Computed values

Q: What does r2SCAN-L give for Sn2NiCoIn2 (space group R3m) (+1.6% biaxial strain in the (11-20) plane, other dimensions held)?
A: The near-Fermi-level density of states (DOS, window half-width ≈ 0.2 eV) is 0.605 states/eV per atom.

Task: estimate the optB88-vdW result for Zr4Ta2SiC4 (space group C2/m) (at 8 GPa).
Answer: near-Fermi-level density of states (DOS, window half-width ≈ 0.4 eV) 0.331 states/eV per atom

Task: estimate the SCAN result for ZnCu6Ni (space group P4/mmm) (+1.5% biaxial strain in the (001) plane).
Answer: near-Fermi-level density of states (DOS, window half-width ≈ 0.2 eV) 0.334 states/eV per atom

Q: What does MACE-MPA-0 (machine-learned potential) give for Ni5Nb (space group F-43m) (remark: without LO-TO splitting)?
A: The highest Γ-point phonon frequency is 400 cm⁻¹.

Q: What does mBEEF give for TiCa4SiO8 (space group Cmmm)?
A: The calculated Eg is 3.28 eV.

Task: estimate the r2SCAN+rVV10 result for Pb2CsF5 (space group I4/mmm).
Answer: formation energy -2.70 eV atom⁻¹

Q: What does DFT (PBEsol) give for FeMnSr3O7 (space group Cmcm) (remark: not the ground state)?
A: The VRH Poisson's ratio is 0.254, the longitudinal wave velocity of the polycrystalline aggregate is 6.577 km/s, the transverse acoustic velocity vT in polycrystalline form is 3.775 km/s and the Debye temperature from elastic constants is 546.0 K.

Q: What does r2SCAN meta-GGA give for Al12PtCu (space group R-3)?
A: The calculated density is 4.526 g/cm3, the mean nearest-neighbour distance is 2.741 Å, the length of lattice vector a is 7.363 Å, the cell length c is 13.65 Å and the average distance from the Pt site to its 12 nearest neighbors is 2.773 Å.

Task: estimate the r2SCAN meta-GGA result for Ge7S6Se (space group R-3).
Answer: formation energy -0.14 eV atom⁻¹

Q: What does vdW-DF2 give for Ni12CoFe3 (space group P4/mmm) (remark: doubtful: it includes the strain energy of another functional's geometry)?
A: The formation energy is 0.01 eV atom⁻¹.

Task: estimate the r2SCAN+D3(BJ) result for BF2 (space group P21/c) (at 2 GPa).
Answer: cell volume per atom 11.2 Å3/atom
Experiment gives BF2 (P21/c) at ambient pressure a volume of 14.07 Å³/atom (diffraction).

Task: estimate the DFT (PBEsol) result for Sc2NbSbO8 (space group Cmmm).
Answer: cell volume per atom 11.8 Å3/atom

Q: What does r2SCAN+rVV10 give for CH8N4O4Te (space group P-1) (-1% biaxial strain in the (100) plane)?
A: The CBM effective mass is 0.94 m_0.

Task: estimate the DFT (PBEsol) result for Mn6Si3Ge (space group R3m).
Answer: cell volume per atom 12.5 Å3/atom

Q: What does HSE06 hybrid DFT give for AuCs2As (space group Cmcm)?
A: The CBM effective mass is 0.42 m_0.

Task: estimate the HSE06 hybrid DFT result for Hg2Mn2SeTe3 (space group P3m1).
Answer: total magnetic moment per atom 1.25 μB per atom

Task: estimate the DSH result for LiNbO3-type SnZnO3 (space group R3c) (+2.4% uniaxial strain along [1-100]).
Answer: calculated Eg 3.95 eV
Experiment gives unstrained SnZnO3 (R3c) a band gap of 3.4 eV.

Task: estimate the r2SCAN meta-GGA result for HgZn2CdTe4 (space group I-4).
Answer: CBM effective mass 0.07 m_0

Task: estimate the PBEsol+DMFT result for CrN (space group I4/mmm).
Answer: calculated Eg 0.00 eV

Task: estimate the TM result for LaMn2Si2C (space group P4/mmm) (spins alternating (100) planes).
Answer: near-Fermi-level density of states (DOS, window half-width ≈ 0.4 eV) 0.699 states/eV per atom and largest atomic spin magnetic moment 0.001 Bohr magnetons

Task: estimate the DFT (PBEsol) result for Al10MgO16 (space group R3m) (+1.6% uniaxial strain along [1-100], other dimensions held).
Answer: energy relative to the unstrained structure 2.602 meV atom⁻¹ and uniaxial normal stress (compression negative) 5.965 GPa

Q: What does r2SCAN meta-GGA give for Ti3Fe2Pd (space group P4/mmm) (+3% biaxial strain in the (001) plane, other dimensions held)?
A: The near-Fermi-level density of states (DOS, window half-width ≈ 0.2 eV) is 0.657 states/eV per atom and the mean in-plane stress σ∥ (positive = tensile) is 10.94 GPa.

Task: estimate the HSE06 hybrid DFT result for NaAl2S3I (space group Cm).
Answer: average distance from the Na site to its 4 nearest neighbors 2.901 Å

Task: estimate the r2SCAN+D3(BJ) result for C2HCl5 (space group P21/c).
Answer: cell volume per atom 20.5 Å3/atom